Calculated properties

NaPtRhO<sub>4</sub> (space group Imma) | DFT (r2SCAN) | mean Bader basin volume (Na): 9.0 Å³ | mean Bader basin volume (Pt): 13.6 Å³ | mean Bader basin volume (Rh): 12.8 Å³ | mean Bader basin volume (O): 12.7 Å³
PaHBr<sub>2</sub> (space group P6<sub>3</sub>/mmc) | r2SCAN+rVV10 | calculated band gap: 0.00 eV
W<sub>2</sub>Mo<sub>3</sub>Si<sub>3</sub> (space group Ibam) | DFT (r2SCAN) | colour CIELAB (L*): 78 | colour CIELAB (a*): 3 | colour CIELAB (b*): -2 | colour CIELAB (C*): 3
RbCeMgBr<sub>6</sub> (space group P-31c) | r2SCAN+U | energy above hull: 32 meV/atom | density: 3.50 g/cm³
C<sub>4</sub>H<sub>4</sub>Br<sub>4</sub>O<sub>4</sub>Pb<sub>3</sub> (space group Pbcn) | r2SCAN with spin–orbit coupling | r2SCAN gap with the coupling: 3.03 eV [experiment: optical gap = 3.71 eV (at an unstated temperature, from a Tauc plot of absorption)]
Tc3Ir (space group P63/mmc) | DFT (r2SCAN) | permittivity at 633 nm (ε1): 11 | permittivity at 633 nm (ε2): 30
LaMg<sub>4</sub>Rh (space group Pmma) | DFT (r2SCAN) | colour CIELAB (L*): 81 | colour CIELAB (a*): 3 | colour CIELAB (b*): 4 | colour CIELAB (C*): 5
BaNiRu<sub>2</sub>O<sub>8</sub> (space group C2/m) | r2SCAN+U | quadrupole coupling size (Ni): 8.82 MHz | highest NQR line (Ni): 4.41 MHz | field gradient Vzz (Ru): 4.13 ×10²¹ V/m² | field gradient's asymmetry (Ru): 0.03 | quadrupole coupling size (Ru): 45.9 MHz | highest NQR line (Ru): 13.8 MHz
Li2PaCoH8 (space group P2/m) | DFT (r2SCAN) | magnetic moment: 0.17 μB/atom
Cs<sub>3</sub>ScSe<sub>3</sub> (space group C2/m) | r2SCAN+rVV10 | calculated band gap: 2.55 eV
NaAuS<sub>4</sub>O<sub>14</sub> (space group P2<sub>1</sub>/c) | DFT (r2SCAN) | formation energy: -1.25 eV/atom
Cs<sub>2</sub>CuAmBr<sub>6</sub> (space group Fm-3m) | r2SCAN+rVV10 | calculated band gap with spin-orbit coupling: 0.00 eV
rock-salt AmP | DFT (r2SCAN) | shear modulus: 48.0 GPa | Young's modulus: 117 GPa | Poisson ratio: 0.22 | density: 9.42 g/cm³ | hydrostatic bulk modulus: 69.8 GPa | universal anisotropy index: 1.0
TlYSiS<sub>4</sub> (space group P2<sub>1</sub>/m) | r2SCAN+rVV10 | volume: 24.0 Å³/atom
α-IrSn<sub>4</sub> | DFT (r2SCAN) | plasma frequency: 1.91 eV | rms Fermi velocity: 3.57 ×10⁵ m/s | resistivity times mean free path: 51.0 ×10⁻¹⁶ Ω m² | lowest plasma frequency: 1.43 eV | highest plasma frequency: 2.62 eV | resistivity times mean free path along best axis: 28.5 ×10⁻¹⁶ Ω m²
B<sub>2</sub>O<sub>3</sub> (space group R-3c) | r2SCAN+rVV10 shifted to the HSE06 gap | refractive index at long wavelengths: 1.61 | electronic permittivity: 2.59 | refractive index at 589 nm: 1.62 | birefringence at long wavelengths: 0.175 | birefringence at 589 nm: 0.183 | Abbe number: 68 [experiment: B2O3 (amorphous): refractive index = 1.459 (glass); B2O3 (hexagonal, P3121): size of the birefringence = 0.033]
K<sub>2</sub>Pt(CN)<sub>4</sub>I<sub>2</sub> (space group P2<sub>1</sub>/c) | DFT (r2SCAN) | calculated least direct gap with spin-orbit coupling: 1.50 eV
Pd7Sb3 (space group C2/m) | DFT (r2SCAN) | volume: 17.1 Å³/atom
Cs<sub>6</sub>PaO<sub>6</sub> (space group R-3) | r2SCAN+rVV10 | states at the Fermi level per eV per atom of its element (Pa 6d): 0.008 | states at the Fermi level per eV per atom of its element (Pa 5f): 0.35 | states at the Fermi level per eV per atom of its element (O 2p): 0.96
AgHfGeO<sub>5</sub> (space group C2/c) | DFT (r2SCAN) | magnetic moment: 0.00 μB/atom
Ag<sub>7</sub>RhF<sub>12</sub> (space group R-3) | DFT (r2SCAN) | formation energy: -1.30 eV/atom
Rb<sub>2</sub>AcNp<sub>2</sub>O<sub>7</sub> (space group P2<sub>1</sub>) | r2SCAN+U | electrons per atom (filled shells, Rb 4p): 5.9 | band centre from the valence band top (filled shells, Rb 4p): -10.94 eV | electrons per atom (filled shells, Ac 6d): 1.0 | band centre from the valence band top (filled shells, Ac 6d): -3.82 eV | electrons per atom (filled shells, Ac 5f): 0.4 | band centre from the valence band top (filled shells, Ac 5f): -3.22 eV
SrYSb (space group I4/mmm) | r2SCAN+rVV10 | colour CIELAB (L*): 63 | colour CIELAB (a*): -6 | colour CIELAB (b*): -9 | colour CIELAB (C*): 11
CsLaSnSe<sub>3</sub> (space group P2<sub>1</sub>/m) | r2SCAN+rVV10 | formation energy: -1.53 eV/atom
YCo<sub>3</sub>Zn<sub>2</sub> (space group P6/mmm) | DFT (r2SCAN) | elastic constant (C11): 210 GPa | elastic constant (C12): 97.1 GPa | elastic constant (C13): 70.3 GPa | elastic constant (C33): 246 GPa | elastic constant (C44): 47.8 GPa
Sc<sub>2</sub>OCl<sub>2</sub> (space group C2/m) | r2SCAN+rVV10 | bulk over shear modulus: 1.81 | longitudinal sound speed: 4.65 km/s | transverse sound speed: 2.62 km/s | mean sound speed: 2.92 km/s | Debye temperature: 322 K | minimum lattice thermal conductivity: 0.76 W/(m K)
KAsBrF<sub>3</sub> (space group P-1) | DFT (r2SCAN) | electron mass (at 20° from a): 1.7 m_e | electron mass (at 8° from the normal to the ac plane): 2.9 m_e | electron mass (at 8° from [101]): 4.1 m_e
Cs<sub>4</sub>SnBr<sub>6</sub> (space group R-3c) | r2SCAN+rVV10 | nearest neighbours (Sn–Br): 3.00 Å | nearest neighbours (Cs–Br): 3.54 Å
spinel MgTi<sub>2</sub>S<sub>4</sub> | r2SCAN with spin–orbit coupling | spin magnetisation: 0.17 T
MgRuTeO<sub>6</sub> (space group P4<sub>2</sub>nm) | DFT (r2SCAN) | formation energy: -1.58 eV/atom
C<sub>15</sub>H<sub>10</sub>Cl<sub>2</sub>O<sub>2</sub> (space group P-1) | r2SCAN+rVV10 | electron mass (at 17° from [110]): 2.2 m_e | electron mass (at 21° from a): 3.9 m_e | electron mass (at 19° from the normal to the ab plane): 10 m_e
ZnIn<sub>2</sub>Ga<sub>2</sub> (space group R-3m) | DFT (r2SCAN) | interband ε2 (3 eV): 4.4 | interband ε2 (5 eV): 0.93